[MACE-MPA-0 (machine-learned potential)] TaMoW₂ [No. 123]: elastic stiffness coefficient c44 = 101.1 GPa, Hill-averaged Poisson ratio = 0.336, longitudinal wave speed cL in a polycrystal = 5.506 km/s, isotropic aggregate VS = 2.737 km/s, ΘD (elastic) = 360.2 K
[DFT-r2SCAN] rock-salt SnAs [Fm-3m], +2% uniaxial strain along [001]: volume per atom = 24.1 Å3/atom
[DFT-PBE] griceite (lithium fluoride): volume per atom = 8.3 Å3/atom [measured: volume 8.17 Å³/atom (diffraction)]
[DFT-r2SCAN] TaRuCo₂ [No. 123]: in-plane ρ0 × λ (⊥ c) = 8.008 10⁻¹⁶ Ω m², (ρλ)_c = 6.164 10⁻¹⁶ Ω m²